At the HSE06 level, trigonal InGa3P3Sb (P3m1) shows a computed band gap of 0.3 eV.

According to OFR2, SrPd3Si (C2/m) has a density of states within about 0.4 eV of the Fermi level of 0.403 states/eV per atom.

According to HSEsol, a neutral Ca vacancy defect (Vac_Ca) in orthorhombic CaMg4Rh (Pmma) (supercell of 48 atoms) has a density of states within about 0.4 eV of the Fermi level of 0.442 states/eV per atom.

At the N12 level, monoclinic CuAl11 (C2/m) shows a density of states within about 0.4 eV of the Fermi level of 0.384 states/eV per atom.

According to HSE06, the (110) surface plane of tetragonal HfZr4C5 (I4/mmm) (4.7 Å thick) (remark: doubtful: it includes the strain energy of another functional's geometry) has a surface energy of 1.8 J/m2.

At the r2SCAN+rVV10 level, a neutral Nb vacancy defect (Vac_Nb) (site 4 of 5) in tetragonal Nb14WFe (P4/mmm) (supercell of 32 atoms) (remark: doubtful) shows a net spin moment of the cell of 1.55 μB.

According to PBEsol+D3(BJ), the (001) surface plane of orthorhombic CaMgS2 (Cmcm) (13.7 Å thick) has an ionization energy of 5.1 eV.

According to rVV10, neutral Li in an interstitial position (Li_i) in monoclinic Hf2Se3Te (P2/m) (24-atom cell, chemical potentials of the pure elements) has a defect formation energy of -1.4 eV.

At the PBEsol level, the (010) surface of Zr2TiIr2In3 (Amm2) (12.9 Å film) shows a surface energy of 1.9 J/m2.

According to WC, the (100) surface plane of orthorhombic SrSnS2 (Pmn2_1) (6.2 Å thick) (remark: doubtful: it includes the strain energy of another functional's geometry) has a surface energy of 0.9 J/m2.

At the SevenNet-0 (machine-learned potential) level, monoclinic Pb2Ti4O9ClF (Cm) (remark: doubtful: the cell and its end members may not have kept one structure) shows an energy of mixing from Pb2Ti4O9F2 and Pb2Ti4O9Cl2 in the C2/m structure of 6.104 meV/atom.

According to HISS, the (010) surface of Mg2Zn2Se3Te (Cm) (8.3 Å film) has an electron affinity of 3.2 eV.

According to EAM (force field), the (11-20) surface plane of trigonal Ni2AgAl3 (P3m1) (5.6 Å thick) has a surface energy of 1.2 J/m2.

At the PET-MAD-S 1.6 (machine-learned potential) level, triclinic Pb6TeSe3Br4 (P1) shows a transverse speed of sound in a polycrystal of 1.084 km/s and an elastic Debye temperature of 108.3 K.

According to MACE-MPA-0 (machine-learned potential), a neutral Co vacancy defect (Vac_Co) (next to 4 Al, 4 Co and 4 W) in tetragonal TiWCo3Al3 (P-4m2) (32-atom cell, chemical potentials of the pure elements) has a defect formation energy of 2.0 eV.

At the HISS level, a 2D sheet of monoclinic MgSn4ZnO6 (Cm) (2-layer stack) (remark: doubtful) shows an electron affinity of 3.1 eV.

At the r²SCAN level, the (11-20) surface plane of rhombohedral BaMgAuAg (R3m) (4.7 Å thick) shows a mean distance to the nearest neighbour of 2.887 Å, a distance between the film's outermost nuclei of 2.508 Å and a shortest distance between two atoms of 2.661 Å.

At the r2SCAN+SOC level, tetragonal Ag5ZnIn (P4/mmm) shows a density of states within about 0.4 eV of the Fermi level of 0.327 states/eV per atom.

According to MACE-MPA-0 (machine-learned potential), tetragonal Co2NiCu (I-4m2) has an energy of formation of 0.1 eV/atom.

According to HSE06, monoclinic Zr3W3N4 (C2) has a density of states within about 0.4 eV of the Fermi level of 0.352 states/eV per atom.

At the r²SCAN level, the (10-10) surface plane of trigonal Sc3As2S (P-3m1) (6.5 Å thick) shows a density of states within about 0.2 eV of the Fermi level of 0.880 states/eV per atom.

At the r²SCAN level, a neutral Zn interstitial in InGaZnO4 (R3m) (28-atom cell) shows a largest shift of a host atom of 0.755 Å.

According to rVV10, AuI (C2/m) has a volume of 36 Å³/atom. Experiment gives AuI (P42/ncm) a volume of 32.48 Å³/atom (diffraction).

At the PBEsol+D3(BJ) level, the (100) surface of Rb2GeClBr3 (Immm) (10.3 Å film) shows a computed smallest direct gap of 1.478 eV.

At the PBEsol level, a neutral Ga vacancy defect (Vac_Ga) (6-fold site) in monoclinic Y3Cu2Ga9 (C2/m) (supercell of 28 atoms) shows a density of states within about 0.4 eV of the Fermi level of 0.359 states/eV per atom.

At the optB88-vdW level, a neutral Ni vacancy defect (Vac_Ni) (12-fold site) in tetragonal MgNi3 (P-4m2) (supercell of 24 atoms) shows a density of states within about 0.4 eV of the Fermi level of 1.205 states/eV per atom.

According to LDA, Y-site Zr (Zr_Y) (17-fold site) in monoclinic Y3Ag3Ga8 (C2/m) (site fraction 1/6) (remark: doubtful: it includes the strain energy of another functional's geometry) has a substitution energy of 1.2 eV.

At the HSE06 level, neutral N in an interstitial position (N_i) in tetragonal ZrTa2Nb3 (P4/mmm) (24-atom cell, chemical potentials of the pure elements) (remark: doubtful: it includes the strain energy of another functional's geometry) shows a defect formation energy of -3.8 eV.

According to vdW-DF2, Cd substituting for Y in Y2Si2O7 (P21/m) (1 in 8) (remark: doubtful: it includes the strain energy of another functional's geometry) has a substitution energy of 9.0 eV.

At the AM05 level, Pb substituting for Sn (7-fold site) in Pt3Sn4 (R-3m) (25% Pb) shows a density of states within about 0.4 eV of the Fermi level of 0.358 states/eV per atom.

According to HSE06, the (100) surface plane of monoclinic Sc5SbSe5 (C2/m) (11.5 Å thick) has a work function of 3.8 eV.

At the r²SCAN level, the (11-20) surface plane of hexagonal perovskite CsVCl3 (7.2 Å thick) (remark: not the ground state) shows a net moment of 0.6 μB/atom.